Q: What does DFT (r2SCAN) give for Ca1 O6 Sr5 [C2/m, monoclinic]?
A: The E_f is -3.00 eV/atom.

Task: estimate the vdW-DF result for Bi1 O6 Sc1 Sr2 [R-3, rhombohedral] (remark: doubtful: it includes the strain energy of another functional's geometry).
Answer: E_f -2.54 eV/atom

Q: What does DFT-PBEsol give for Al1 Hg2 In7 Sb8 Te2 [Pm, monoclinic]?
A: The E_f is -0.09 eV/atom.

Task: estimate the DFT (r2SCAN) result for B2 RhGa.
Answer: E_f -0.73 eV/atom
As measured, it has a formation enthalpy of -146.4 kJ/mol (powder, high-temperature direct synthesis calorimetry).

Q: What does hybrid DFT (HSE06) give for Co6 Si6 Ta1 [P6/mmm, hexagonal] (remark: doubtful: it includes the strain energy of another functional's geometry)?
A: The E_f is -0.30 eV/atom.

Q: What does DFT-PBEsol give for Mg4 Se1 Sn1 Te4 [Cm, monoclinic]?
A: The E_f is -0.70 eV/atom.

Task: estimate the DFT-PBEsol result for Cs1 H3 Na2 [Immm, orthorhombic].
Answer: E_f -0.21 eV/atom

Q: What does r2SCAN+D4 give for Ag2 Li1 O4 P1 [I-4, tetragonal]?
A: The E_f is -1.75 eV/atom.

Q: What does PET-OMat-S (machine-learned potential) give for Zr2CuSi4 [Cmcm]?
A: The E_f is -0.58 eV/atom.

Q: What does r2SCAN+SOC give for Ba1 Cu2 Pb1 Te4 [Imma, orthorhombic] (remark: doubtful: it includes the strain energy of another functional's geometry)?
A: The E_f is -0.61 eV/atom.

Task: estimate the DFT (r2SCAN) result for O8 Si3 Sn1 [P3m1, trigonal].
Answer: E_f -2.55 eV/atom

Q: What does MACE-MPA-0 (machine-learned potential) give for Ta2SnO6 [C2/c]?
A: The E_f is -2.70 eV/atom.

Q: What does DFT-PBEsol give for Ni2 Pd1 Si4 [R-3m, rhombohedral]?
A: The E_f is -0.51 eV/atom.

Task: estimate the DFT (LDA) result for Ag2 Ca3 Zn1 [P4/mmm, tetragonal] (remark: doubtful: it includes the strain energy of another functional's geometry).
Answer: E_f -0.23 eV/atom

Task: estimate the r2SCAN+SOC result for Al1 Ta6 Ti8 [R-3, rhombohedral] (remark: doubtful: it includes the strain energy of another functional's geometry).
Answer: E_f 0.00 eV/atom

Task: estimate the DFT (r2SCAN) result for CsK2Cl3 [Immm].
Answer: E_f -2.22 eV/atom

Q: What does r2SCAN+D3(BJ) give for S3 Sb1 Si1 [R-3, rhombohedral]?
A: The E_f is -0.50 eV/atom.

Task: estimate the hybrid DFT (HSE06) result for Cu1 Sr2 [Pnma, orthorhombic] (remark: doubtful: it includes the strain energy of another functional's geometry).
Answer: E_f -0.05 eV/atom

Q: What does vdW-DF3-opt1 give for C6 Ge4 Si3 Sn3 [Cm, monoclinic] (remark: doubtful: it includes the strain energy of another functional's geometry)?
A: The E_f is 0.48 eV/atom.

Task: estimate the r2SCAN-L result for F1 H1 Mg1 O1 [Pmn21, orthorhombic].
Answer: E_f -2.54 eV/atom

Q: What does r2SCAN+SOC give for Pd1 Pt1 Sc1 Zr1 [F-43m, cubic] (remark: doubtful: it includes the strain energy of another functional's geometry)?
A: The E_f is -0.97 eV/atom.

Task: estimate the DFT-PBEsol result for Ag1 Sn3 Zr5 [P63/mcm, hexagonal].
Answer: E_f -0.58 eV/atom

Task: estimate the hybrid DFT (HSE06) result for BaV2O6 (barium metavanadate) [C2/m, monoclinic] (remark: doubtful: it includes the strain energy of another functional's geometry).
Answer: E_f -2.66 eV/atom
In the lab, BaV2O6 (C222) shows a formation enthalpy of -2282 kJ/mol (298 K).

Task: estimate the DFT (r2SCAN) result for Fe1 Mn1 Si2 Y1 [I-4m2, tetragonal] (remark: doubtful: it includes the strain energy of another functional's geometry).
Answer: E_f -0.60 eV/atom

Task: estimate the hybrid DFT (HSE06) result for Br4 Cs1 H2 Rb1 [I422, tetragonal].
Answer: E_f -1.16 eV/atom

Task: estimate the DFT-PBEsol result for Be1 S3 Se1 Zn3 [R3m, rhombohedral].
Answer: E_f -0.83 eV/atom

Q: What does mBEEF give for NaZnAsO4 (sodium zinc arsenate) [I-4, tetragonal] (remark: doubtful: it includes the strain energy of another functional's geometry)?
A: The E_f is -1.75 eV/atom.

Q: What does DFT (r2SCAN) give for C4 Nb1 Sc1 Zr2 [Imma, orthorhombic]?
A: The E_f is -0.90 eV/atom.

Q: What does DFT-PBEsol give for Ba1 Ca3 N2 Sb2 Zn2 [Pm, monoclinic]?
A: The E_f is -0.80 eV/atom.

Task: estimate the r2SCAN+SOC result for Ge2 Pt1 Ti2 [P4/mbm, tetragonal].
Answer: E_f -0.69 eV/atom

Task: estimate the SCAN result for CoPt7 [Fm-3m] (remark: doubtful: it includes the strain energy of another functional's geometry).
Answer: E_f -0.06 eV/atom

Task: estimate the hybrid DFT (HSE06) result for As4 Co3 Cu1 La2 [P-4m2, tetragonal].
Answer: E_f -0.82 eV/atom